First-principles data

r2SCAN gives NbCoGe (Pnma, orthorhombic) (remark: without LO-TO splitting) a highest zone-center phonon of 318 cm⁻¹.
r2SCAN gives In3GaO6 (Cmc21) (remark: without LO-TO splitting) a highest zone-center phonon of 691 cm⁻¹.
r2SCAN gives Sr3Ga3Ge2TaO14 (P321, trigonal) (remark: without LO-TO splitting) a highest zone-center phonon of 831 cm⁻¹.
r2SCAN gives RuOF3 (P212121, orthorhombic) (remark: without LO-TO splitting) a highest zone-center phonon of 856 cm⁻¹.
r2SCAN gives Li2GaAlSe4 (I-4, tetragonal) (remark: without LO-TO splitting) a highest zone-center phonon of 360 cm⁻¹.
r2SCAN+rVV10 predicts that alpha-uranyl hydroxide (remark: without LO-TO splitting) has a highest zone-center phonon of 3460 cm⁻¹.
r2SCAN predicts that half-Heusler titanium cobalt antimonide (remark: without LO-TO splitting) has a highest zone-center phonon of 261 cm⁻¹. When it is measured, the highest zone-centre phonon is 264 cm⁻¹ (half-Heusler, 300 K, Raman spectroscopy).
r2SCAN predicts that Rb5Li6B11O22 (C2) (remark: without LO-TO splitting) has a highest zone-center phonon of 1487 cm⁻¹.
r2SCAN+U predicts that Sr3Mn2O6 (I4/mmm, tetragonal) (remark: without LO-TO splitting) has a highest zone-center phonon of 560 cm⁻¹.
r2SCAN+rVV10 gives BaSrGeSe4 (P21/m, monoclinic) (remark: has imaginary modes; without LO-TO splitting) a highest zone-center phonon of 298 cm⁻¹.
r2SCAN+rVV10 predicts that KAlSiS4 (I-4) (remark: without LO-TO splitting) has a highest zone-center phonon of 518 cm⁻¹.
r2SCAN+rVV10 gives Hg(AsF6)Br (P1, triclinic) (remark: without LO-TO splitting) a highest zone-center phonon of 720 cm⁻¹.
r2SCAN gives BaV2SiO8 (P-3, trigonal) (remark: without LO-TO splitting) a highest zone-center phonon of 1006 cm⁻¹.
r2SCAN gives Y3AsO6 (Cmc21, orthorhombic) (remark: has imaginary modes; without LO-TO splitting) a highest zone-center phonon of 702 cm⁻¹.
r2SCAN predicts that G-phase Hf6Co16Si7 (remark: without LO-TO splitting) has a highest zone-center phonon of 456 cm⁻¹.
r2SCAN+rVV10 gives CrGeSe3 (R-3, rhombohedral) (remark: without LO-TO splitting) a highest zone-center phonon of 332 cm⁻¹.
r2SCAN predicts that Bi3Cu2Sb3O14 (R-3m) (remark: has imaginary modes; without LO-TO splitting) has a highest zone-center phonon of 782 cm⁻¹.
r2SCAN predicts that BaMgO2 (Cmcm, orthorhombic) (remark: without LO-TO splitting) has a highest zone-center phonon of 666 cm⁻¹.
r2SCAN+U gives CrTiAsO6 (P-31c, trigonal) (remark: without LO-TO splitting) a highest zone-center phonon of 758 cm⁻¹.
r2SCAN+rVV10 gives chalcopyrite ZnSnAs2 (I-42d) (remark: without LO-TO splitting) a highest zone-center phonon of 242 cm⁻¹.
r2SCAN predicts that GaTiSbO6 (P42nm, tetragonal) (remark: without LO-TO splitting) has a highest zone-center phonon of 805 cm⁻¹.
r2SCAN gives BaSiTeO6 (P-31c, trigonal) (remark: without LO-TO splitting) a highest zone-center phonon of 815 cm⁻¹.
r2SCAN gives Ca4SnS5 (I4, tetragonal) (remark: without LO-TO splitting) a highest zone-center phonon of 247 cm⁻¹.
r2SCAN gives cadmium metavanadate (CdV2O6) (C2/m, monoclinic) (remark: without LO-TO splitting) a highest zone-center phonon of 984 cm⁻¹.
r2SCAN predicts that BaBiF7 (Pa-3, cubic) (remark: without LO-TO splitting) has a highest zone-center phonon of 546 cm⁻¹.
r2SCAN predicts that Sc6IrO12 (R-3, rhombohedral) (remark: without LO-TO splitting) has a highest zone-center phonon of 757 cm⁻¹.
r2SCAN predicts that BaAuSF (Cmme) (remark: without LO-TO splitting) has a highest zone-center phonon of 326 cm⁻¹.
r2SCAN gives TiTa2C3 (Immm, orthorhombic) (remark: without LO-TO splitting) a highest zone-center phonon of 676 cm⁻¹.
r2SCAN gives Mn2AlCr3Se8 (R-3m, rhombohedral) (remark: without LO-TO splitting) a highest zone-center phonon of 317 cm⁻¹.
r2SCAN gives Lu6UO12 (R-3, rhombohedral) (remark: without LO-TO splitting) a highest zone-center phonon of 734 cm⁻¹.
r2SCAN+rVV10 gives Cs2PoI6 (Fm-3m, cubic) (remark: without LO-TO splitting) a highest zone-center phonon of 142 cm⁻¹.
r2SCAN+U gives CoInGa2O6 (C2/c, monoclinic) (remark: without LO-TO splitting) a highest zone-center phonon of 724 cm⁻¹.